crystal & space group & case & method & remark & computed band gap [eV] & observed \\
\hline
α-BeCl2 & Ibam & - & HSE06 & - & 7.9 & - \\
PbF$_{4}$ & #139 & ultrathin sheet, 3-layer slab & r²SCAN+D3(BJ) & - & 2.9 & - \\
Hf$_{2}$TiSiO$_{8}$ & #119 & - & PBE & - & 3.8 & - \\
beta-Ga$_{2}$O$_{3}$(100) surface & #12 & 17.9 Å thick film & PBE0@PBE & - & 4.7 & bulk Ga2O3 (β, C2/m): optical gap = 4.7 eV (single crystal, (100) face, UV transmission) \\
BaSeS & #9 & - & HSE06@PBE & - & 2.0 & - \\
Cs$_{2}$O & - & (11$\bar{2}$0)-oriented slab, roughly 8 angstroms thick & PBE+D3(BJ) & - & 0.6 & - \\
GeSi$_{2}$ & #119 & - & PBE & - & 0.6 & - \\
CdCl2-type MnCl$_{2}$ & - & - & rev-vdW-DF2 & not the ground state & 1.4 & - \\
Mo$_{6}$C$_{5}$(110) surface & #12 & 8.8 Å thick film & LDA & - & 0.0 & - \\
Cd$_{3}$SSe$_{2}$(001) surface & #71 & 5.9 Å thick film & HSE06 & - & 0.0 & - \\
Li2TaNbO6 & R3 & - & PBEsol & - & 3.5 & - \\
Mg$_{2}$ZnO$_{3}$ & #12 & - & PBE & - & 2.8 & - \\
GeSiN2O & Cm & - & HSEsol & - & 4.8 & - \\
Tl$_{2}$BrCl & #123 & - & HSE06 & - & 2.6 & - \\
Li3SbO4 & I4/mmm & (100) surface, 10.4 Å film & PBEsol & - & 1.8 & - \\
NaInO$_{2}$ & #166 & - & HSE03 & - & 3.3 & band gap = 3.9 eV (rhombohedral delafossite, powder, diffuse reflectance spectroscopy) \\
zinc blende ZnTe & - & - & PW91 & - & 1.3 & band gap = 2.2 eV (sphalerite) \\
Pb$_{4}$CdTe$_{5}$ & #87 & - & HSE06 & - & 0.5 & - \\
CaC2-type LaC$_{2}$(001) surface & - & 9.8 Å thick film & r²SCAN+D3(BJ) & - & 0.0 & bulk LaC2 (tI6 (CaC2 type), I4/mmm): band gap = 0 eV (a metal, no gap) \\
HfN & P63/mmc & (10-10) surface, 8.2 Å film & AM05 & - & 0.0 & bulk HfN (Fm-3m): band gap = 0 eV (a metal, no gap) \\
InGa$_{2}$PAs$_{2}$(11$\bar{2}$0) surface & #156 & 6.2 Å thick film & PBE0 & - & 1.7 & - \\
PtPd$_{2}$Hg(010) surface & #12 & 5.8 Å thick film & PBE & - & 0.0 & - \\
TaVO$_{5}$(001) surface & #11 & 12.4 Å thick film & HSE06 & - & 1.9 & - \\
SnSiO$_{4}$(010) surface & #65 & 6.5 Å thick film & PBEsol & - & 1.6 & - \\
PdNiGeSi(110) surface & #25 & 4.7 Å thick film & PBE & - & 0.0 & - \\
InGaNAs(11$\bar{2}$0) surface & #156 & 7.5 Å thick film & r2SCAN & - & 0.9 & - \\
MnP-type IrSi(001) surface & #62 & 12.6 Å thick film & PBEsol & - & 0.0 & - \\
Cs & - & (110) film, about 8 Å thick & WC & - & 0.0 & - \\
GeBiSbSe$_{4}$ & #160 & ultrathin sheet, layer number N = 1 & HSE06 & - & 0.4 & - \\
Bi$_{2}$Te$_{2}$Se & #166 & ultrathin sheet, layer number N = 1 & HSE06 & - & 1.4 & bulk Bi2Te2Se (R-3m): band gap = 0.3 eV \\
GeSb$_{2}$Te$_{4}$ & #160 & ultrathin sheet, layer number N = 1 & HSE06 & - & 0.6 & - \\
Al$_{3}$P$_{2}$As(010) surface & #44 & 11.7 Å thick film & PBE & - & 1.1 & - \\